[B1WC] monoclinic PbZrO3 (No. 11): calculated smallest direct gap = 4.036 eV
[GGA-PBEsol] orthorhombic Ca2La2CuAgO8 (No. 38): DOS near E_F (about ±0.4 eV) = 0.223 states/eV per atom
[SG4] C18H8N4O2 (C2/m), at 1 GPa (remark: doubtful): m_e* = 1.49 m₀
[WC] cubic NaTlMnH6 (No. 216) (remark: not the ground state): lowest zone-centre optic mode frequency (negative when imaginary) = -197.7 cm-1
[GGA-PBEsol] monoclinic Ga2SeS (No. 10), uniaxially strained by -0.5% along [010]: directionally averaged hole effective mass (harmonic mean) = 0.553 m₀, elastic strain energy = 0.160 meV/atom, uniaxial stress (tension positive) = -0.431 GPa
[GGA-PBEsol] CaSiCl6 (R-3): mean atomic volume = 23.1 A^3/atom
[MACE-MPA-0 (machine-learned potential)] tetragonal FePt6Pd (No. 123): bulk modulus K = 238 GPa
[GGA-PBEsol] Ga5NPAs3 (P1), Cm order with 42% unlike pairs (remark: doubtful: it relaxed to a cell whose proportions differ from the given one's by over 8%): mean atomic volume = 19.5 A^3/atom
[PET-OMat-S (machine-learned potential)] δ-TaN (Fm-3m), at 2.5 GPa: mean atomic volume = 10.7 A^3/atom; vs observed: TaN (P6/mmm) at ambient pressure: volume = 11.28 Å³/atom (diffraction)
[AM05] monoclinic SrCu5Te6 (No. 12) (remark: doubtful: it includes the strain energy of another functional's geometry): enthalpy of formation = -0.07 eV per atom
[TM] tetragonal In2GaTe2S (No. 99), at 1 GPa: reflectivity R(λ = 589 nm) = 35.51 %, real refractive index (589 nm) = 3.014, k (589 nm) = 1.607, real refractive index (193 nm) = 1.020, k (193 nm) = 2.074
[HSE] tetragonal CoRh4 (No. 87), lattice fixed to that of IrRh4: calculated E_gap = 0.00 eV
[PBEsol+D3(BJ)] orthorhombic MgCdZnHgS4 (No. 25): enthalpy of formation = -0.91 eV per atom
[r²SCAN] Y2Cr2C3 (C2/m), +1% biaxial strain in the (001) plane: mean atomic volume = 13.5 A^3/atom
[r²SCAN] monoclinic Nb4CoPt3Al4 (No. 6), uniaxially strained by -0.8% along [010]: cell length a = 6.606 Å, lattice constant b = 3.738 Å, unit-cell edge length c = 7.500 Å, density = 10.08 g cm⁻³, average nearest-neighbor distance = 2.511 Å, minimum distance from Pt to its nearest neighbors = 2.409 Å
[GGA-PBEsol] monoclinic In6S7 (No. 11), +0.75% biaxial strain parallel to (001): elastic strain energy = 0.614 meV/atom, mean in-plane stress σ_∥ (positive = tensile) = 0.614 GPa
[PET-OMat-S (machine-learned potential)] MnNiSb2 (P-3m1) (remark: not the ground state): enthalpy of formation = -0.14 eV per atom
[GAM] rhombohedral InGaZnO4 (No. 160), -3% biaxial strain parallel to (11-20): mean atomic volume = 12.1 A^3/atom
[r²SCAN] orthorhombic MgGa2SnN4 (No. 25) (remark: doubtful): directionally averaged hole effective mass (harmonic mean) = 1.212 m₀
[r²SCAN+SOC] orthorhombic In3As2Sb (No. 71), +3% biaxial strain parallel to (001): DOS near E_F (about ±0.2 eV) = 0.552 states/eV per atom
[MACE-MPA-0 (machine-learned potential)] tetragonal Y5Cu4Ga (No. 123): mean atomic volume = 21.7 A^3/atom
[BEEF-vdW] orthorhombic Rh2CoAl3 (No. 65): DOS near E_F (about ±0.2 eV) = 0.364 states/eV per atom
[PET-OMat-S (machine-learned potential)] trigonal KYFeCl6 (No. 149): elastic stiffness c44 = 6.01 GPa, Poisson's ratio ν_H in the Hill approximation = 0.301, aggregate compressional wave velocity V_P = 3.215 km s⁻¹, aggregate shear-wave velocity V_S = 1.714 km s⁻¹, Debye temperature (elastic) = 183.1 K
[HSE] tetragonal CaAgSn2 (No. 129): mean atomic volume = 25.0 A^3/atom